DFT results

PET-OMAD-S (machine-learned potential) run on Cd4Te3Se (space group P-43m), +1.5% biaxial strain in the (111) plane finished: lowest zone-center optical phonon frequency (negative if imaginary) = 35.24 1/cm
DFT (PBE) run on CaC2-type lanthanum dicarbide finished: volume = 17 Å3/atom [observed: volume 16.95 Å³/atom (diffraction)]
DFT (PBEsol) run on Sc2GaAlO6 (space group Cm), -1.5% uniaxial strain along [100], other dimensions held finished: energy difference ΔE with respect to the unstrained lattice = 1.247 meV/atom, tension-positive uniaxial stress = -1.951 GPa
DFT (PBEsol) run on Cu5NiSn2 (space group Pm) finished: lattice parameter along the a axis = 4.678 Å, b-axis lattice constant = 4.285 Å, length of lattice vector c = 5.403 Å, mass per unit volume = 9.410 g/cc, mean nearest-neighbour distance = 2.578 Å, conventional unit cell angle β = 90.03 deg
PBE+U run on CdCoCr4O8 (space group F-43m) finished: lattice parameter along the a axis = 8.626 Å
DFT (PBE) run on Ca2ZrHfO6 (space group P4/mmm) finished: electron band mass = 0.53 mₑ
DFT (PBE) run on CuPt-ordered Ga2PAs (space group R3m), on the lattice of Al2PAs finished: computed minimum vertical band gap = 0.746 eV [observed: GaP0.5As0.5 (alloy, F-43m): smallest direct gap 2.04 eV (polycrystal, 1e+17 carriers per cm³, 300 K, electroreflectance)]
HSE06@PBE run on Mo3WS8, freestanding sheet, +0.8% biaxial strain in its plane finished: valence band maximum below the vacuum level = 6.0 eV